Calculated properties

DFT-HSE06 predicts that Mg5I2O12 (P1) has a calculated smallest direct gap of 4.49 eV, a calculated band gap in the presence of spin-orbit coupling of 4.49 eV and a calculated minimum direct band gap with spin-orbit coupling of 4.49 eV.
DFT-HSE06 gives cubic Cu3Sb4Sc3 (I-43d, no. 220) a calculated smallest direct gap of 0.64 eV, a calculated band gap in the presence of spin-orbit coupling of 0.45 eV and a calculated minimum direct band gap with spin-orbit coupling of 0.55 eV.
r2SCAN+U gives monoclinic CoCs3F8K3 (C2/m, no. 12) a calculated smallest direct gap of 3.39 eV.
DFT-HSE06 predicts that monoclinic GeSe4Tl4 (C2/c, no. 15) has a calculated smallest direct gap of 1.56 eV, a calculated band gap in the presence of spin-orbit coupling of 1.37 eV and a calculated minimum direct band gap with spin-orbit coupling of 1.43 eV. When GeSe4Tl4 (monoclinic) is measured, the band gap is 1.6 eV.
DFT-HSE06 predicts that CrV4S8 (P63/mmc) has a calculated smallest direct gap of 0.96 eV.
DFT-HSE06 predicts that trigonal AgCl6CrRb2 (P-3m1, no. 164) has a calculated smallest direct gap of 3.13 eV.
DFT-r2SCAN predicts that BaTcO4Cl (C2/m) has a calculated smallest direct gap of 2.23 eV.
GW (G0W0@r2SCAN) predicts that chalcopyrite zinc germanium nitride has a calculated smallest direct gap of 3.22 eV, a quasi-particle pole strength at the valence band top of 0.78, a Z_CBM of 0.82, a calculated band gap in the presence of spin-orbit coupling of 3.21 eV and a calculated minimum direct band gap with spin-orbit coupling of 3.21 eV. When ZnGeN2 (Pna21) is measured, the band gap is 3.2 eV (powder, diffuse reflectance at room temperature). When ZnGeN2 (orthorhombic, Pna21) is measured, the band gap is 3.3 eV (direct).
DFT-HSE06 predicts that monoclinic B2FeLi2MnO6 (Cc, no. 9) has a calculated smallest direct gap of 3.83 eV.
DFT-HSE06 gives triclinic C8H11Cl2N3O4 (P-1, no. 2) a calculated smallest direct gap of 4.83 eV and a calculated band gap in the presence of spin-orbit coupling of 4.79 eV.
DFT-HSE06 predicts that triclinic CsF8H2Tc (P-1, no. 2) has a calculated smallest direct gap of 2.35 eV.
DFT-HSE06 predicts that rhombohedral Cl6CsRu (R-3m, no. 166) has a calculated smallest direct gap of 1.68 eV.
DFT-HSE06 gives monoclinic C2H7AsO2 (C2/c, no. 15) a calculated smallest direct gap of 6.53 eV and a calculated band gap in the presence of spin-orbit coupling of 6.53 eV.
DFT-HSE06 predicts that orthorhombic K2N3Tc (Cmcm, no. 63) has a calculated smallest direct gap of 1.31 eV and a calculated band gap in the presence of spin-orbit coupling of 1.21 eV.
DFT-r2SCAN gives monoclinic In2O7Ti2 (C2/m, no. 12) a calculated smallest direct gap of 3.80 eV.
DFT-HSE06 predicts that rhombohedral Cl6GaIn2Tl (R3, no. 146) has a calculated smallest direct gap of 3.26 eV, a calculated band gap in the presence of spin-orbit coupling of 3.00 eV and a calculated minimum direct band gap with spin-orbit coupling of 3.25 eV.
DFT-HSE06 predicts that triclinic CuC3NH4I (P-1, no. 2) has a calculated smallest direct gap of 2.40 eV, a calculated band gap in the presence of spin-orbit coupling of 1.92 eV and a calculated minimum direct band gap with spin-orbit coupling of 2.29 eV.
DFT-HSE06 gives monoclinic Ce2N2PuSe2 (C2/m, no. 12) a calculated smallest direct gap of 1.49 eV.
DFT-HSE06 gives tetragonal Cd4MnTe5 (I-4, no. 82) a calculated smallest direct gap of 1.93 eV and a calculated band gap in the presence of spin-orbit coupling of 1.71 eV. In experiments on Cd0.8Mn0.2Te (alloy, F-43m), the band gap is 1.9 eV (0 K, band-edge photoluminescence). In experiments on Cd4MnTe5 (alloy, F-43m), the band gap is 1.72 eV (UV-visible-NIR absorption edge).
DFT-HSE06 predicts that orthorhombic strontium magnesium fluoride (Cmc2_1, no. 36) has a calculated smallest direct gap of 9.15 eV and a calculated band gap in the presence of spin-orbit coupling of 9.12 eV.
r2SCAN+U predicts that K6CuSi2O8 (P-1) has a calculated smallest direct gap of 2.18 eV.
DFT-HSE06 gives cubic Ag3CsSe4Ti (P-43m, no. 215) a calculated smallest direct gap of 2.81 eV and a calculated band gap in the presence of spin-orbit coupling of 2.09 eV.
r2SCAN+rVV10 predicts that trigonal CdCl2H2O2Sr (P3m1, no. 156) has a calculated smallest direct gap of 3.93 eV.
DFT-HSE06 predicts that cubic O6SbSr2Y (Fm-3m, no. 225) has a calculated smallest direct gap of 5.50 eV, a calculated band gap in the presence of spin-orbit coupling of 5.49 eV and a calculated minimum direct band gap with spin-orbit coupling of 5.49 eV.